compound  symmetry  case  measured  method  remark  result
Si  Cmmm  -  -  MACE-MPA-0 (machine-learned potential)  -  Γ-point frequency of the computational cell's topmost phonon branch 298.1 cm-1
intermetallic Ru2CuAl3  Amm2  -  -  GGA-PBEsol  -  cell volume per atom 13.4 A^3/atom
tetragonal strontium hafnate  -  ε_biax = +1.5% in the (110) plane  -  r²SCAN  -  strain energy per atom 7.380 meV/atom; mean in-plane normal stress in the tension-positive convention 5.610 GPa
SrCuAgPbSSe3  P1  -  -  GGA-PBEsol  -  cell volume per atom 24.6 A^3/atom
Sn3Ge2C  I-4m2  -  -  HSE12s  -  cell volume per atom 23.8 A^3/atom
intermetallic TiTaVRh  F-43m  -  -  GGA-PBEsol  -  theoretical E_g 0.00 eV
yttrium indium copper oxide (Y2InCu3O6)  C2/m  under an applied pressure of 4 GPa  -  r²SCAN  -  distance from oxygen to the furthest atom in its first coordination sphere 1.801 angstrom; (V − V_0)/V_0 -2.964 %
K2GeSnBi2  P3m1  -  -  GGA-PBEsol  without LO-TO splitting  highest Γ-point phonon frequency 180 cm-1
Ti4V2CN5  P3m1  -  -  r²SCAN  -  mass per unit volume 5.616 g/cm3; mean nearest-neighbour (NN) spacing 2.077 angstrom; length of lattice vector a 2.886 angstrom; c 15.39 angstrom; average distance from the Ti site to its 6 nearest neighbors 2.118 angstrom
L12 AgCu3  Pm-3m  -  -  optB88-vdW  -  Hill shear modulus 36.87 GPa; isotropic Young's modulus in the Voigt–Reuss–Hill (VRH) scheme 99.96 GPa; C11 142.3 GPa; C12 101.8 GPa; C44 55.04 GPa; Poisson's ratio (Hill) 0.355
InAlPBi  P-4m2  -  -  r²SCAN  -  cell volume per atom 28.5 A^3/atom
Te2Se  R3m  -  -  r2SCAN+D3(BJ)  -  theoretical E_g 0.60 eV
magnesium silver tin sulfide (MgAg2SnS4)  P-42m  -  -  r²SCAN  -  lowest zone-center optical phonon frequency (negative if imaginary) 30.17 cm-1; orientation-averaged phonon thermal conductivity at room temperature 1.246 W/m-K; phonon thermal conductivity κ_ph in the plane normal to c at room temperature 1.415 W/m-K
SnGe5Si2  Cmm2  -  -  rVV10  -  cell volume per atom 25.2 A^3/atom
copper tin fluoride (CuSnF6)  P-1  -4.5% [010] uniaxial strain, lateral dimensions fixed  -  PBEsol+DMFT  -  max. long-lived d moment (PM state) 0.969 μB; highest instantaneous on-site magnetic moment of the d electrons 0.987 μB
gallium phosphide  P-6m2  -  GaP (F-43m): volume 20.24 Å³/atom (diffraction)  GFN1-xTB (tight binding)  -  cell volume per atom 19.5 A^3/atom
silver zinc selenide (Ag2ZnSe4)  I41/a  fixed Ag2CdSe4 cell  -  GGA-PBEsol  -  lowest zone-center optical phonon frequency (negative if imaginary) -43.50 cm-1
barium cadmium copper arsenide (BaCdCuAs2)  I-4m2  -  -  r²SCAN  -  ρλ figure of merit for c-axis transport 21.41 10⁻¹⁶ Ω m²
cobalt gallium germanide (Co4Ga3Ge)  P4/mmm  -0.5% [110] uniaxial strain  -  HSE12s  -  cell volume per atom 14.8 A^3/atom
YBiO2S  P3m1  -  -  DFT-LDA  -  cell volume per atom 16.6 A^3/atom
HgZn4S4Se  R3m  -  -  r²SCAN  -  enthalpy of formation -0.79 eV atom⁻¹
Co3IrGeSi3  R3  -  -  GGA-PBEsol  -  bulk elastic modulus 233 GPa
calcium palladium nickel phosphide (CaPdNiP2)  I-4m2  +1.2% [001] uniaxial strain  -  r²SCAN  -  cell volume per atom 15.5 A^3/atom
Ca4N2ClI  P-6m2  -  -  GGA-PBEsol  -  theoretical direct gap E_g,dir 2.391 eV